Simulation summary

Crystal & Space group & System & Theory & Remark & Result & measured \\
\hline
monoclinic silver diphosphide & P2_1/c & +3% shear strain between [001] and [010] & SevenNet-0 (machine-learned potential) & - & strain-induced change in total energy 0.808 meV per atom; τ_shear 0.458 GPa & - \\
tetragonal WNb3 & P4/mmm & - & DFT-PBEsol & without LO-TO splitting & maximum zone-center phonon frequency (no LO-TO splitting) 244 cm-1 & - \\
trigonal WSSe & P-3m1 & P-3m1 order with 0% unlike pairs & DFT-PBE & doubtful: it includes the strain energy of another functional's geometry & enthalpy of formation -0.66 eV/atom & - \\
rhombohedral LaYCF & R3m & - & DFT (LDA) & - & density of states at the Fermi energy 0.395 states/eV per atom; Fermi velocity averaged over the Fermi surface 4.849 10⁵ m/s & - \\
hexagonal MoReSe4 & P-6m2 & - & DFT-PBE & - & DOS near EF (about ±0.2 eV) 0.565 states/eV per atom & - \\
orthorhombic tantalum pentoxide & Pbam & -1% biaxial strain in the (001) plane & SevenNet-l3i5 (machine-learned potential) & - & volume 17.7 Å³ per atom & unstrained Ta2O5 (Pmmm): volume 12.73 Å³/atom (diffraction) \\
orthorhombic Ru2Si & Pnma & +2% biaxial strain in the (100) plane & DFT-r2SCAN & - & calculated Eg 0.00 eV & - \\
cubic Ba2TiSnO6 & Fm-3m & +0.8% biaxial strain in the (001) plane & rigid-ion Morse (force field) & - & volume 13.5 Å³ per atom & - \\
monoclinic PbSnSTe & C2/m & - & PET-MAD-S 1.6 (machine-learned potential) & - & arithmetic mean of the Voigt and Reuss shear moduli 24.30 GPa; VRH Young's modulus 61.73 GPa; Poisson's ratio (Hill) 0.270; vL (polycrystal) 3.367 km/s; transverse elastic wave velocity in the polycrystal 1.891 km/s; θD from elastic constants 202.4 K & - \\
trigonal TiMoN2 & P-3m1 & - & DFT-r2SCAN & - & volumetric mass density 7.252 g/cm3; mean NN distance 2.138 Å; lattice parameter along the a axis 2.863 Å; unit-cell parameter c 5.543 Å; mean bond length between the Ti site and its 6 nearest neighbours 2.118 Å & - \\
orthorhombic ordered Sc0.75In0.25N & Cmmm & -2% uniaxial strain along [001] & DFT (LDA) & - & direction-averaged hole mass mh (harmonic mean) 0.352 mₑ & - \\
orthorhombic W2CoPtP2 & Pmn2_1 & -1% biaxial strain in the (001) plane & DFT-PBE & - & lattice parameter along the a axis 3.923 Å; length of lattice vector b 5.764 Å; unit-cell parameter c 7.104 Å; volumetric mass density 14.14 g/cm3; mean NN distance 2.258 Å; shortest Co–neighbor distance in the first coordination shell 2.172 Å & - \\